Computed values

* Ti$_8$Al$_2$C$_3$N$_3$ in P3m1, niobium incorporated on the titanium sublattice (NbTi) (site 4 of 8), 4.17% Nb: TM density of states within about 0.4 eV of the Fermi energy 0.399 states/eV per atom
* CaNb$_2$Ru$_3$ in P4/mmm: MS-B86bl density of states within about 0.4 eV of the Fermi energy 0.603 states/eV per atom
* Cu2Sb-type MnAlGe in P4/nmm: LDA density of states within about 0.4 eV of the Fermi energy 0.638 states/eV per atom, spin polarization near the Fermi level -45.72 %, largest atomic spin magnetic moment 1.520 μB; vs observed: ordered moment = 1.7 μB (Cu2Sb type, for Mn, M(I) site)
* FeCoSi in Pnma, Ga substituting for Si, 12.5% Ga: HSE06 density of states within about 0.4 eV of the Fermi energy 0.211 states/eV per atom, spin polarization near the Fermi level -3.86 %, cell spin magnetic moment 33 μB, largest atomic spin magnetic moment 3.096 μB
* Sr4BiP2 in I-42d, Pb substituting for Bi, 1 in 4: r2SCAN+rVV10 density of states within about 0.4 eV of the Fermi energy 0.584 states/eV per atom
* Ti2Mo2SeTe7 in P3m1: TM density of states within about 0.4 eV of the Fermi energy 0.392 states/eV per atom
* Ba$_3$AlSb$_2$SO$_8$ in Cm, middle pair: r²SCAN density of states within about 0.4 eV of the Fermi energy 0.090 states/eV per atom
* La$_2$Pt$_2$Si$_3$Ge in Amm2: PBEsol density of states within about 0.4 eV of the Fermi energy 0.355 states/eV per atom, energy relative to the composition-weighted average of LaPtSi$_2$ and LaPtGe$_2$ in their Cmcm forms -22.85 meV per atom
* Sn$_3$Te$_4$ in R$\bar{3}$m, neutral tellurium-on-tin antisite defect (TeSn) (site 2 of 2), 28-atom cell: r2SCAN+rVV10 density of states within about 0.4 eV of the Fermi energy 0.453 states/eV per atom
* LaFe$_3$Ge$_2$ in P6$_3$/mmc: HSE06 density of states within about 0.4 eV of the Fermi energy 0.403 states/eV per atom, spin polarization near the Fermi level -15.03 %, largest atomic spin magnetic moment 2.964 μB
* Sr$_3$TiAl$_2$O$_9$ in P$\bar{3}$m1, neutral strontium vacancy (VSr) (site 1 of 2), 45-atom cell: r²SCAN density of states within about 0.4 eV of the Fermi energy 0.664 states/eV per atom
* NbZn2Al in P4/mmm, neutral N interstitial, 32-atom cell: r²SCAN density of states within about 0.4 eV of the Fermi energy 0.272 states/eV per atom
* HfPtNiZn in I-4m2, neutral Ni-on-Pt antisite, 32-atom cell: HSE12 density of states within about 0.4 eV of the Fermi energy 0.250 states/eV per atom
* Sr2Cu3Al6 in P-62m: HSE06 (remark: doubtful) density of states within about 0.4 eV of the Fermi energy 0.322 states/eV per atom
* Hf$_3$Ti$_2$Sb$_3$ in P6$_3$/mcm, neutral antimony-on-titanium antisite defect (SbTi), 32-atom cell: OFR2 density of states within about 0.4 eV of the Fermi energy 0.781 states/eV per atom
* Hf2WTiC4 in R3m, Se substituting for C (next to 3 Hf and 3 W), 1 in 16: r2SCAN+D3(BJ) density of states within about 0.4 eV of the Fermi energy 0.211 states/eV per atom
* IrPt$_2$NiAl$_4$ in Fmm2: PBEsol density of states within about 0.4 eV of the Fermi energy 0.342 states/eV per atom
* Fe$_5$Pt$_4$Ni$_4$ in P$\bar{1}$, gallium incorporated on the iron sublattice (GaFe) (next to 4 Fe, 3 Ni and 5 Pt), 1 in 10: PBEsol density of states within about 0.4 eV of the Fermi energy 1.036 states/eV per atom, spin polarization near the Fermi level -43.63 %, cell spin magnetic moment 32.22 μB, largest atomic spin magnetic moment 2.849 μB
* TiCuAl in I4mm, neutral Ti vacancy, 27-atom cell: LDA density of states within about 0.4 eV of the Fermi energy 0.755 states/eV per atom
* In2Ga2N3As in Cm, neutral As-on-Ga antisite (site 1 of 2), 32-atom cell: HSE06 density of states within about 0.4 eV of the Fermi energy 0.080 states/eV per atom
* GdRu$_2$Si$_2$ in I4/mmm: TASK density of states within about 0.4 eV of the Fermi energy 0.427 states/eV per atom, spin polarization near the Fermi level -4.89 %, largest atomic spin magnetic moment 6.833 μB; vs observed: ordered moment = 6.98 μB (tetragonal ThCr2Si2-type, for Gd, 5 K, neutron powder diffraction)
* infinite-layer CaCuO$_2$: AM05 density of states within about 0.4 eV of the Fermi energy 0.210 states/eV per atom
* Sn$_5$Ge$_5$Si$_2$ in Pm, bismuth incorporated on the germanium sublattice (BiGe) (next to 1 Ge and 3 Sn), 1 in 10: LDA density of states within about 0.4 eV of the Fermi energy 0.174 states/eV per atom
* Hf$_2$SnS$_5$Te in P3m1, neutral hafnium vacancy (VHf) (3-fold site), 36-atom cell: rev-vdW-DF2 density of states within about 0.4 eV of the Fermi energy 0.163 states/eV per atom